{"formula": "zinc-blende BN", "case": "(110) surface plane, film thickness 15.3 Å", "lab value": "BN (hexagonal layered, P63/mmc): smallest direct gap 6.36 eV (film, 300 K, photocurrent excitation spectroscopy)", "xc": "non-SCC DFTB+LJ (tight binding)", "calculated Eg (direct) [eV]": 4.839}